Compound, Space group, System, Method, Remark, Result, measured
MgZnO2, P3m1, at 5 GPa, PBE, -, unit-cell parameter a 3.264 Å; cell length c 5.125 Å; density ρ 4.273 g/cc; mean distance to the closest neighbouring atom 1.970 Å; shortest bond length from Mg to its first coordination sphere 1.960 Å; distance from magnesium to the furthest atom in its first coordination sphere 1.978 Å, -
cubic Laves phase YAl2, -, -, SCAN, -, "near-Fermi-level density of states (DOS, window half-width ≈ 0.2 eV) 0.527 states/eV per atom", -
Mo2S3Se, "P-3m1, No. 164", +3% shear strain between [1-100] and [11-20], PBE+D3(BJ), -, hole effective mass (harmonic mean over directions) 0.850 m₀; strain energy Es 4.214 meV atom⁻¹; shear stress 2.515 GPa, -
BaSrHf2O6, "Pmm2, No. 25", "+3% biaxial strain in the (100) plane, other dimensions held", PBEsol, -, "computed direct gap Eg,dir 3.904 eV", -
NaBiSSe, "R3m, No. 160", -, PET-OMAD-S+D3(BJ) (machine-learned potential), without LO-TO splitting, highest phonon wavenumber at q = 0 (without LO–TO splitting) 228 1/cm, -
Ge3Si3N8, P-6, +3% biaxial strain in the (0001) plane, PBE+D3, -, "computed direct gap Eg,dir 2.622 eV", -
HfZrAs4, "Pmn21, No. 31", -1.5% biaxial strain in the (100) plane, LDA, -, volume per atom 18 Å3/atom, -
MgZn3P2S, "P4/mmm, No. 123", -, r²SCAN, -, "near-Fermi-level density of states (DOS, window half-width ≈ 0.2 eV) 0.323 states/eV per atom", -
Cu2CdSiO4, "P-3m1, No. 164", on the lattice of Cu2ZnSiO4, PBEsol, -, "near-Fermi-level density of states (DOS, window half-width ≈ 0.2 eV) 0.324 states/eV per atom", -
W7Nb, "P-4m2, No. 115", -0.8% uniaxial strain along [100], LAK, doubtful, "near-Fermi-level density of states (DOS, window half-width ≈ 0.2 eV) 0.455 states/eV per atom", -
GeSi2N4, "P21/m, No. 11", at 15 GPa, PBEsol, -, unit-cell parameter a 7.560 Å; unit cell dimension b 2.913 Å; cell length c 7.619 Å; density ρ 4.204 g/cc; mean distance to the closest neighbouring atom 1.718 Å; shortest bond length from N to its first coordination sphere 1.701 Å, -
WMoO6, "P21/m, No. 11", -, PBE, -, heat of formation -2.1 eV per atom, -
3C-SiC, -, "+2.4% uniaxial strain along [001], other dimensions held", GLLB-SC, -, electron band mass 0.31 m₀, "unstrained SiC (zincblende, F-43m): electron mass 0.31 m_e"
Ga2AlBP4, "Cm, No. 8", -, r²SCAN, -, heat of formation -0.4 eV per atom, -
Cs2GeCl6, Fm-3m, -0.75% biaxial strain in the (001) plane, PET-MAD-S 1.6 (machine-learned potential), -, strain energy Es 0.300 meV atom⁻¹; avg. in-plane stress (+ = tension) -0.179 GPa, -
GeSi11, P-4m2, +3.6% biaxial strain in the (001) plane, r²SCAN, -, strain energy Es 27.79 meV atom⁻¹; avg. in-plane stress (+ = tension) 5.861 GPa, -
NaNiTi2O6, "C222, No. 21", -, r²SCAN, -, highest spin moment of any atom 1.980 μB, -
GeSb2S4, -, "isolated sheet, +2.4% uniaxial strain in its plane, at right angles to a shortest lattice vector, other dimensions held", r2SCAN+rVV10, doubtful, VBM depth below vacuum 5.2 eV, -
calcite-type MnCO3, -, "+2% biaxial strain in the (10-10) plane, other dimensions held", PBEsol, -, highest spin moment of any atom 4.477 μB; strain energy Es 5.143 meV atom⁻¹; avg. in-plane stress (+ = tension) 4.339 GPa, "unstrained MnCO3 (calcite, R-3c): ordered moment 5 μB (for Mn)"
RhPd, P4/mmm, -1.2% uniaxial strain along [110], PBEsol, -, unit-cell parameter a 2.702 Å; cell length c 3.824 Å; density ρ 12.45 g/cc; mean distance to the closest neighbouring atom 2.693 Å; shortest bond length from Rh to its first coordination sphere 2.693 Å; distance from rhodium to the furthest atom in its first coordination sphere 2.713 Å, -
Sr2TiMnO6, "Fm-3m, No. 225", -, SevenNet-0 (machine-learned potential), not the ground state, volume per atom 12 Å3/atom, -
ZnO, F-43m, "+1.6% uniaxial strain along [111], other dimensions held", PBE, -, "computed direct gap Eg,dir 0.621 eV", "unstrained ZnO (zinc blende, F-43m): band gap 3.27 eV"
Si2GeSn, "Pmm2, No. 25", +2% biaxial strain in the (001) plane, PET-MAD-S 1.6 (machine-learned potential), without LO-TO splitting, highest phonon wavenumber at q = 0 (without LO–TO splitting) 436 1/cm, -
Rb2K3Cl5, "C2/m, No. 12", -, PBEsol, doubtful, hole effective mass (harmonic mean over directions) 1.352 m₀, -
SiO2, "Pna21, No. 33", -1.5% uniaxial strain along [001], PW91, -, electron band mass 0.69 m₀, "SiO2 (amorphous): electron mass 0.5 m_e (film, tunnelling effective mass, thermally grown thin oxide, Fowler-Nordheim tunnelling)"
NaLiTa2S6, "R32, No. 155", at 10 GPa, PET-OMAD-S+D3(BJ) (machine-learned potential), -, volume per atom 17 Å3/atom, -
rock-salt YAs, Fm-3m, -, PBE, -, heat of formation -1.6 eV per atom, "formation enthalpy -1.68 eV/atom (298 K, thermochemical tables)"
TaNbS5, "Imma, No. 74", at 2 GPa, PBE, -, volume per atom 24 Å3/atom, -
C, "Fd-3m, No. 227", -0.5% biaxial strain in the (111) plane, AIREBO (force field), -, volume per atom 6 Å3/atom, "unstrained C (Fd-3m): volume 5.67 Å³/atom (313 K, diffraction)"
2H-SiGe, -, +3.6% biaxial strain in the (0001) plane, GFN1-xTB (tight binding), -, strain energy Es 27.73 meV atom⁻¹; avg. in-plane stress (+ = tension) 4.908 GPa, -
WMoO4, -, isolated sheet, PBE, -, VBM depth below vacuum 6.5 eV, -
Ni3PtSeTe3, "P3m1, No. 156", -, revTPSS, doubtful: it includes the strain energy of another functional's geometry, heat of formation -0.1 eV per atom, -